DFT results

Q: What does PBE+D3(BJ) give for In3GaSe4 (indium gallium selenide) in Cm?
A: The volume per atom is 28.1 Å³ per atom.

Q: What does Stillinger-Weber (force field) give for CdZnSe2 (cadmium zinc selenide) in P-4m2?
A: The lowest optical phonon frequency at Γ (imaginary shown as negative) is 105.5 cm^-1.

Q: What does rSCAN give for InAlNSb in P3m1 (remark: doubtful)?
A: The average band velocity magnitude at E_F is 5.205 10⁵ m/s.

Q: What does GGA-PBEsol give for GeSiO4 in C2 (uniaxial strain ∥ [001]: +4.5%)?
A: The volume per atom is 16.6 Å³ per atom.

When Al2O3 (R-3c) is measured, the band gap is 8.7 eV (hR10, ceramic, >99% purity).
Task: estimate the GLLB-SC result for α-Al2O3 in R-3c.
Answer: calculated band gap 9.61 eV

Q: What does GGA-PBE give for Ti3MoSi4 (titanium molybdenum silicide) in Pm (uniaxial strain ∥ [010]: +3%)?
A: The maximum first-shell bond length around molybdenum is 2.677 Å and the average lateral strain is -1.012 %.

Experiment gives LaAlO3 (Pm-3m) a volume of 11.11 Å³/atom (diffraction).
Q: What does GGA-PBEsol give for LaAlO3 (lanthanum aluminum oxide) in R3?
A: The volume per atom is 12.4 Å³ per atom.

In the lab, SiC (P63mc) shows a volume of 10.34 Å³/atom (diffraction).
Q: What does MACE-MPA-0+D3(BJ) (machine-learned potential) give for 2H-SiC in P63mc?
A: The volume per atom is 10.4 Å³ per atom.

Q: What does GGA-PBE give for CuInAl intermetallic in Amm2 (uniaxial strain ∥ [100]: +0.5%)?
A: The unit-cell parameter a is 9.094 Å, the b-axis length is 5.126 Å, the unit-cell edge length c is 9.103 Å, the D_calc is 6.428 g cm⁻³, the mean nearest-neighbour (NN) spacing is 2.665 Å and the shortest center-to-vertex distance in the Cu coordination polyhedron is 2.562 Å.

Q: What does GGA-PBEsol give for a nanosheet of HfTaS2Te2?
A: The N(E) within ~0.2 eV of E_F is 0.512 states/eV per atom.

Task: estimate the HSE06@PBE result for Li4ZrS3O in Cmc21 (+1.6% uniaxial strain along [100]).
Answer: calculated smallest direct gap 3.823 eV

Task: estimate the GGA-PBE result for Zr2Nb3C2N3 in I4mm (+3% biaxial strain in the (100) plane, other dimensions held).
Answer: N(E) within ~0.2 eV of E_F 0.393 states/eV per atom, strain energy 36.89 meV atom⁻¹ and mean in-plane normal stress in the tension-positive convention 15.88 GPa

Q: What does GGA-PBE give for Tl2SnCl6 (thallium tin chloride) in Fm-3m (biaxial ε_∥ = +1.6%, (110) plane)?
A: The strain energy is 0.726 meV atom⁻¹ and the mean in-plane normal stress in the tension-positive convention is 0.203 GPa.

Q: What does GGA-PBEsol give for CoCu3Al8 intermetallic in C2 (biaxial ε_∥ = +0.5%, (001) plane)?
A: The maximum first-shell bond length around aluminum is 3.180 Å and the (001) out-of-plane strain is -0.557 %.

Task: estimate the r²SCAN result for PdNi3 intermetallic in Cmmm.
Answer: N(E) within ~0.2 eV of E_F 0.897 states/eV per atom, near-E_F spin polarization -68.38 % and max. atomic spin moment m_s 0.910 μB

Task: estimate the r²SCAN result for AuCuSn8 intermetallic in C222 (under +4.5% shear between [100] and [001]).
Answer: mean nearest-neighbour (NN) spacing 2.791 Å, shortest center-to-vertex distance in the Sn coordination polyhedron 2.758 Å and maximum first-shell bond length around tin 3.185 Å

Task: estimate the PET-OMat-S (machine-learned potential) result for ScCu2 intermetallic in I4_1/amd.
Answer: ΔH_f -0.14 eV per atom

Q: What does r²SCAN give for NbMoCSi in P3m1 (P3m1 chemical order, 57% hetero-pairs)?
A: The calculated band gap is 0.00 eV.

Q: What does PET-OMat-S (machine-learned potential) give for InAl3 intermetallic in Cmmm (remark: doubtful: it relaxed to a cell whose proportions differ from the given one's by over 8%)?
A: The incompressibility is 59 GPa.

When HfN (Fm-3m) is measured, the volume is 11.53 Å³/atom (diffraction).
Q: What does BLYP give for rock-salt HfN in Fm-3m?
A: The volume per atom is 12.1 Å³ per atom.

Q: What does rigid-ion Morse (force field) give for Zn2SnGeO6 in R3 (remark: without LO-TO splitting)?
A: The ω_max(Γ) is 842 cm^-1.

In experiments on GeO2 (P42/mnm), the volume is 9.26 Å³/atom (diffraction).
Task: estimate the rigid-ion Morse (force field) result for argutite (GeO2).
Answer: volume per atom 9.4 Å³ per atom

Task: estimate the HSE06@PBE result for a nanosheet of Ga3P2N.
Answer: calculated smallest direct gap 2.166 eV

Measurements on AlTaO4 (C2/m) find a volume of 11.73 Å³/atom (diffraction).
Task: estimate the GGA-PBEsol result for AlTaO4 in Cmc21.
Answer: volume per atom 11.9 Å³ per atom

Task: estimate the GGA-PBEsol result for LaPt3Ga2 intermetallic in P6/mmm.
Answer: volume per atom 18.0 Å³ per atom

Task: estimate the MACE-MPA-0 (machine-learned potential) result for CoPtNi6 intermetallic in P4/mmm.
Answer: lowest optical phonon frequency at Γ (imaginary shown as negative) 113.6 cm^-1

Q: What does HSE give for cubic perovskite CsSnI3 (+2% axial strain along [001] at fixed cross-section)?
A: The calculated band gap is 0.85 eV.

Q: What does GGA-PBEsol give for HgAl3 intermetallic in P-6m2?
A: The volume per atom is 18.0 Å³ per atom.

Task: estimate the GGA-PBE result for ReFeAs in P-62m (at 5 GPa).
Answer: net spin moment 0.09 Bohr magnetons per atom

Q: What does GGA-PBEsol give for L21 AlTaRu2?
A: The N(E) within ~0.2 eV of E_F is 0.035 states/eV per atom.

Task: estimate the LDA (VWN) result for B2NSb in P-3m1.
Answer: N(E) within ~0.2 eV of E_F 0.285 states/eV per atom and average band velocity magnitude at E_F 9.787 10⁵ m/s

Task: estimate the GGA-PBEsol result for ZrPtSi2 (zirconium platinum silicide) in Pmn2_1 (biaxial ε_∥ = -1.5%, (001) plane).
Answer: volume per atom 15.2 Å³ per atom